Computed values

Q: What does HSE06 give for double perovskite NbInSr2O6 (P21/c)?
A: The calculated bandgap energy is 5.3 eV.

Q: What does PBE give for Ti2CS (P63/mmc)?
A: The formation enthalpy is -1.3 eV per atom.

Task: estimate the BEEF-vdW result for double perovskite FeNaCs2Cl6 (Fm-3m).
Answer: total magnetic moment per atom 0.5 μ_B/atom

Task: estimate the r²SCAN0 result for LiYF4 (I41/a) (on the r2SCAN structure).
Answer: calculated direct band gap 11.58 eV
In experiments on it, the band gap is 10.3 eV (scheelite, single crystal).

Task: estimate the vdW-DF3-opt2 result for beta-Mo2N.
Answer: incompressibility 312 GPa
When Mo2N (phase not stated) is measured, the bulk modulus is 301 GPa.

Task: estimate the HSEsol result for calcite-type MnCO3.
Answer: c33 130 GPa, c44 44.7 GPa and c66 64.8 GPa
Experimentally, it has a C33 of 133 GPa (Brillouin scattering), a C44 of 44.5 GPa (Brillouin scattering) and a C66 of 66 GPa (Brillouin scattering).

Task: estimate the r²SCAN+rVV10 result for Eu2O6S (C2/c).
Answer: local spin moment on Eu 5.97 Bohr magnetons and local spin moment on O 0.15 Bohr magnetons

Q: What does HSE06 give for K2CuIn3Se6 (potassium copper indium selenide) (C2/c)?
A: The a is 11.583 Å, the unit-cell edge length b is 11.609 Å, the lattice parameter c is 21.607 Å and the beta is 97.75 degrees.

Q: What does AM05 give for 3C-SiC?
A: The c33 is 389 GPa, the c44 is 244 GPa and the c66 is 244 GPa.
Experiment gives SiC (F-43m) a C44 of 256 GPa (zinc blende (3C, beta), quoted earlier experiment).

Q: What does HSEsol give for SbF3 (Ama2)?
A: The calculated bandgap energy is 5.6 eV.
When SbF3 (Ama2) is measured, the optical gap is 4.3 eV (UV-vis-NIR absorption edge).

Q: What does r²SCAN+D4 give for hexagonal close-packed Tm (remark: 4f moments left out)?
A: The local spin moment on Tm is 0.34 Bohr magnetons.
When Tm (P63/mmc) is measured, the ordered moment is 7 μB (hexagonal, for Tm, neutron diffraction).

Task: estimate the r2SCAN result for SrIn2As2 (strontium indium arsenide) (P63/mmc).
Answer: c33 95.0 GPa, c44 30.9 GPa and c66 34.5 GPa